DFT results

## ordered SnSe1.25S0.75 (P3m1, No. 156)
PET-MAD-S 1.6+D3(BJ) (machine-learned potential) results
average volume per atom: 24.8 A^3/atom

## NiLaSi (I4_1md, No. 109), -3% biaxial strain parallel to (001)
LDA results
average volume per atom: 18.7 A^3/atom

## ordered Si0.5Ge0.5 (Cm, No. 8), uniaxially strained by +3% along [100]
PET-OMat-S (machine-learned potential) results
average volume per atom: 22.3 A^3/atom

## SnVSe4 (P-3m1, No. 164)
PBE+D3(BJ) results
average volume per atom: 22.4 A^3/atom

## Mg2Cd4SeS5 (P3m1, No. 156)
MACE-MPA-0+D3(BJ) (machine-learned potential) results
average volume per atom: 24.8 A^3/atom

## tetragonal Ni2BaAs2, uniaxially strained by +1.5% along [001]
PBEsol results
average volume per atom: 19.3 A^3/atom

## La2CoAlO6 (P4/mmm), at 4 GPa
PBE results
average volume per atom: 10.8 A^3/atom

## VTiO4 (Pmn2_1, No. 31)
PBE results
average volume per atom: 10.4 A^3/atom

## IrScSi3 (I4mm, No. 107), uniaxially strained by +4.5% along [110]
PBE results
average volume per atom: 16.6 A^3/atom

## Pb3SeO6 (Cmcm)
rVV10 results
average volume per atom: 19.5 A^3/atom

## SnPb4SeTe4 (R3m, No. 160)
PET-OMAD-S (machine-learned potential) results
average volume per atom: 31.9 A^3/atom

## Ge (Ia-3, No. 206), under 4 GPa pressure
r2SCAN results
average volume per atom: 20.1 A^3/atom
observed: Ge (Fd-3m) at ambient pressure: volume 22.64 Å³/atom (298 K, diffraction)

## MnSiN2 (Pna21), +1% biaxial strain in the (010) plane
r2SCAN results
average volume per atom: 10.8 A^3/atom
observed: unstrained MnSiN2 (Pna21): volume 10.83 Å³/atom (diffraction)

## Sb2Te3 (R-3m)
PBE+D3(BJ) results
average volume per atom: 31.4 A^3/atom
observed: volume 31.24 Å³/atom (diffraction)

## Sr2HfZrO6 (Fm-3m)
MACE-MPA-0 (machine-learned potential) results
average volume per atom: 14.5 A^3/atom

## Fe2Cr3B (P4_132, No. 213)
PBE results
average volume per atom: 10.7 A^3/atom

## rock-salt ZnTe
PBEsol results
average volume per atom: 22.7 A^3/atom
observed: ZnTe (F-43m): volume 28.22 Å³/atom (diffraction)

## BiTe (Fm-3m, No. 225)
LDA results
average volume per atom: 32.4 A^3/atom
observed: volume 33.85 Å³/atom (diffraction)

## MnTe (Cmcm, No. 63), +4.5% biaxial strain parallel to (001)
r2SCAN results
remark: doubtful: it relaxed to a cell whose proportions differ from the given one's by over 8%
average volume per atom: 26.0 A^3/atom
observed: unstrained MnTe (P63/mmc): volume 24.89 Å³/atom (diffraction)

## ordered Mg0.75Zn0.25O (Cmmm, No. 65), +2.4% biaxial strain parallel to (001)
AM05 results
average volume per atom: 10.0 A^3/atom

## Mg2CdZnO4 (P4/mmm)
LDA results
average volume per atom: 10.5 A^3/atom

## TiZr2Ba3O9 (P4/mmm, No. 123), uniaxially strained by +0.5% along [110]
rigid-ion Morse (force field) results
average volume per atom: 14.2 A^3/atom

## Tl2BiAsSnS6 (P3)
MACE-MPA-0 (machine-learned potential) results
average volume per atom: 27.9 A^3/atom

## ZrSbS2 (Pmm2)
PBE results
average volume per atom: 22.6 A^3/atom

## Fe2BiAlO6 (R3, No. 146), uniaxially strained by -1.5% along [0001]
PET-OMat-S (machine-learned potential) results
average volume per atom: 11.3 A^3/atom

## BaSiCO (P3m1, No. 156)
PBEsol results
average volume per atom: 18.6 A^3/atom

## ordered ZnS0.2Se0.8 (I-4m2, No. 119)
PBEsol results
average volume per atom: 21.7 A^3/atom

## NbSiO4 (Cmmm, No. 65)
SevenNet-l3i5 (machine-learned potential) results
average volume per atom: 10.0 A^3/atom

## ordered AlP0.5As0.5 (P3m1, No. 156)
PBEsol results
average volume per atom: 21.7 A^3/atom

## NbIr2RuO8 (Imm2, No. 44)
LDA results
average volume per atom: 10.6 A^3/atom

## Hf3Si3N8 (R3)
PBE results
average volume per atom: 11.9 A^3/atom

## TaMoS3Te (P3m1)
r2SCAN+D3(BJ)-ATM results
average volume per atom: 20.5 A^3/atom